At the DFT (LDA) level, tetragonal ordered W₀.₂₅Mo₀.₇₅ (P4/mmm, #123) (in the unit cell of NbMo₃) shows a near-Fermi-level density of states (DOS, window half-width ≈ 0.2 eV) of 0.585 states/eV per atom and an avg. Fermi velocity vF of 5.943 10⁵ m/s. At the DFT (LDA) level, delta-titanium(II) hydride (Fm3̄m, #225) (under biaxial strain of -4.5% in the (001) plane, other dimensions fixed) shows a near-Fermi-level density of states (DOS, window half-width ≈ 0.2 eV) of 0.442 states/eV per atom, an avg. Fermi velocity vF of 2.178 10⁵ m/s, a Drude plasma energy ħω_p averaged over directions of 3.285 eV, an in-plane Drude plasma frequency of 3.351 eV, an intraband plasma frequency ωp (E ∥ c) of 3.150 eV and a (ρλ)_avg over directions of 11.78 10⁻¹⁶ Ω m². At the DFT-PBEsol level, rock salt zirconium(IV) carbide (Fm3̄m, #225) (pressure: 12 GPa) shows a near-Fermi-level density of states (DOS, window half-width ≈ 0.2 eV) of 0.149 states/eV per atom, an isotropic shear modulus μ (Hill approximation) of 188.8 GPa, a Young's modulus E in the Hill approximation of 463.4 GPa, a C11 of 601.3 GPa, a C12 of 124.5 GPa and a C44 of 161.4 GPa. When ZrC (Fm-3m) at ambient pressure is measured, the Young's modulus is 400 GPa (298 K) and the C11 is 470 GPa (roughly, at room temperature, from phonon dispersion curves). When ZrC (cubic, Fm-3m) at ambient pressure is measured, the shear modulus is 170 GPa (293 K, polycrystal average from single-crystal data), the C12 is 98.7 GPa (single crystal, 298 K) and the C44 is 159.3 GPa (single crystal, 298 K). According to DFT-r2SCAN, MoTaW2 (P4mm) (on the lattice of TiTaW2) has a near-Fermi-level density of states (DOS, window half-width ≈ 0.2 eV) of 0.409 states/eV per atom, an avg. Fermi velocity vF of 7.308 10⁵ m/s, a Drude plasma energy ħω_p averaged over directions of 7.006 eV, an in-plane Drude plasma frequency of 7.092 eV, an intraband plasma frequency ωp (E ∥ c) of 6.830 eV and a (ρλ)_avg over directions of 8.979 10⁻¹⁶ Ω m². At the DFT-r2SCAN level, tetragonal HfZr₂NbN₄ (I4̄m2, #119) shows a near-Fermi-level density of states (DOS, window half-width ≈ 0.2 eV) of 0.384 states/eV per atom, an isotropic shear modulus μ (Hill approximation) of 156.1 GPa, a Young's modulus E in the Hill approximation of 394.9 GPa, a C11 of 598.9 GPa, a C12 of 122.4 GPa and a C13 of 120.3 GPa. At the DFT-r2SCAN level, CuAl2 (P-3m1) (on the lattice of NiAl2) shows a near-Fermi-level density of states (DOS, window half-width ≈ 0.2 eV) of 0.242 states/eV per atom, a Drude plasma energy ħω_p averaged over directions of 7.826 eV, an in-plane Drude plasma frequency of 8.551 eV, an intraband plasma frequency ωp (E ∥ c) of 6.124 eV, a (ρλ)_avg over directions of 9.800 10⁻¹⁶ Ω m² and a ρ0λ within the basal plane of 8.581 10⁻¹⁶ Ω m². At the DFT-PBEsol level, cubic dipalladium silicide (Fm3̄m, #225) (remark: doubtful) shows a near-Fermi-level density of states (DOS, window half-width ≈ 0.2 eV) of 0.580 states/eV per atom and an avg. Fermi velocity vF of 5.597 10⁵ m/s. At the DFT-PBEsol level, hexagonal TaC₂ (P6/mmm, #191) shows a near-Fermi-level density of states (DOS, window half-width ≈ 0.2 eV) of 0.450 states/eV per atom, an avg. Fermi velocity vF of 7.782 10⁵ m/s, a Drude plasma energy ħω_p averaged over directions of 10.27 eV, an in-plane Drude plasma frequency of 10.28 eV, an intraband plasma frequency ωp (E ∥ c) of 10.26 eV and a (ρλ)_avg over directions of 4.271 10⁻¹⁶ Ω m². At the r2SCAN+SOC level, tetragonal HfRuTi₂N₄ (P4mm, #99) shows a near-Fermi-level density of states (DOS, window half-width ≈ 0.2 eV) of 0.494 states/eV per atom. According to DFT-PBEsol, cubic Laves phase LaMg₂ has a near-Fermi-level density of states (DOS, window half-width ≈ 0.2 eV) of 0.933 states/eV per atom, an isotropic shear modulus μ (Hill approximation) of 18.53 GPa, a Young's modulus E in the Hill approximation of 47.77 GPa, a C11 of 61.39 GPa, a C12 of 25.81 GPa and a C44 of 19.05 GPa. According to DFT-r2SCAN, VMoC (P3m1) has a near-Fermi-level density of states (DOS, window half-width ≈ 0.2 eV) of 0.471 states/eV per atom, an avg. Fermi velocity vF of 4.852 10⁵ m/s, an isotropic shear modulus μ (Hill approximation) of 152.4 GPa, a Young's modulus E in the Hill approximation of 382.4 GPa, a C11 of 511.6 GPa and a C12 of 120.4 GPa. At the DFT (LDA) level, LiPdGa2 (Fm-3m) shows a near-Fermi-level density of states (DOS, window half-width ≈ 0.2 eV) of 0.223 states/eV per atom, an avg. Fermi velocity vF of 10.80 10⁵ m/s, an isotropic shear modulus μ (Hill approximation) of 31.86 GPa, a Young's modulus E in the Hill approximation of 86.74 GPa, a C11 of 114.2 GPa and a C12 of 99.12 GPa. At the DFT (LDA) level, tetragonal WAs (I4₁md, #109) shows a near-Fermi-level density of states (DOS, window half-width ≈ 0.2 eV) of 0.623 states/eV per atom and an avg. Fermi velocity vF of 4.145 10⁵ m/s. According to optB88-vdW, W3Mo2 (R-3m) has a near-Fermi-level density of states (DOS, window half-width ≈ 0.2 eV) of 0.518 states/eV per atom. According to RPBE, NiCuSn (P3m1) has a near-Fermi-level density of states (DOS, window half-width ≈ 0.2 eV) of 0.555 states/eV per atom and an avg. Fermi velocity vF of 5.744 10⁵ m/s. At the DFT-PBE level, tetragonal Ti₂Li (I4/mmm, #139) shows a near-Fermi-level density of states (DOS, window half-width ≈ 0.2 eV) of 0.773 states/eV per atom and an avg. Fermi velocity vF of 3.009 10⁵ m/s. At the DFT-r2SCAN level, rock salt tantalum(IV) carbide shows a near-Fermi-level density of states (DOS, window half-width ≈ 0.2 eV) of 0.302 states/eV per atom, an avg. Fermi velocity vF of 10.01 10⁵ m/s, a Drude plasma energy ħω_p averaged over directions of 8.434 eV and a (ρλ)_avg over directions of 7.007 10⁻¹⁶ Ω m². Experimentally, it has a plasma energy of 7.9 eV (fit to optical phase data). At the DFT-r2SCAN level, cubic LiMgPdSn (F4̄3m, #216) shows a near-Fermi-level density of states (DOS, window half-width ≈ 0.2 eV) of 0.259 states/eV per atom and an avg. Fermi velocity vF of 10.14 10⁵ m/s. According to RPBE, rhombohedral TiMoGe (R3m, #160) has a near-Fermi-level density of states (DOS, window half-width ≈ 0.2 eV) of 0.919 states/eV per atom and an avg. Fermi velocity vF of 1.779 10⁵ m/s. At the DFT-PBEsol level, body-centered tetragonal indium metal (pressure: 1.5 GPa) shows a near-Fermi-level density of states (DOS, window half-width ≈ 0.2 eV) of 0.432 states/eV per atom, an avg. Fermi velocity vF of 15.46 10⁵ m/s, a Drude plasma energy ħω_p averaged over directions of 11.05 eV, an in-plane Drude plasma frequency of 11.27 eV, an intraband plasma frequency ωp (E ∥ c) of 10.59 eV and a (ρλ)_avg over directions of 6.722 10⁻¹⁶ Ω m². Experimentally, In (I4/mmm) at ambient pressure has a plasma energy of 10.9 eV (unrestricted Drude plus two-Lorentz fit). According to DFT-PBEsol, tetragonal AgAl (I4₁/amd, #141) has a near-Fermi-level density of states (DOS, window half-width ≈ 0.2 eV) of 0.353 states/eV per atom, an avg. Fermi velocity vF of 10.05 10⁵ m/s, a Drude plasma energy ħω_p averaged over directions of 8.017 eV, an in-plane Drude plasma frequency of 8.285 eV, an intraband plasma frequency ωp (E ∥ c) of 7.452 eV and a (ρλ)_avg over directions of 8.491 10⁻¹⁶ Ω m². At the DFT-PBE level, orthorhombic nickel monoboride (Cmcm, #63) (under biaxial strain of -2.4% in the (100) plane) shows a near-Fermi-level density of states (DOS, window half-width ≈ 0.2 eV) of 0.321 states/eV per atom, an avg. Fermi velocity vF of 4.164 10⁵ m/s, a Drude plasma energy ħω_p averaged over directions of 4.689 eV, a (ρλ)_avg over directions of 11.35 10⁻¹⁶ Ω m², a strain energy Es of 12.60 meV atom⁻¹ and a ⟨σ∥⟩ (tension positive) of -10.79 GPa. According to DFT-PBE, L12 scandium trialuminide (under biaxial strain of +0.8% in the (111) plane) has a near-Fermi-level density of states (DOS, window half-width ≈ 0.2 eV) of 0.342 states/eV per atom, an avg. Fermi velocity vF of 6.958 10⁵ m/s, a strain energy Es of 1.289 meV atom⁻¹ and a ⟨σ∥⟩ (tension positive) of 1.488 GPa. According to AM05, Pb (Fm-3m) (at 4 GPa) has a near-Fermi-level density of states (DOS, window half-width ≈ 0.2 eV) of 0.459 states/eV per atom and an avg. Fermi velocity vF of 15.41 10⁵ m/s.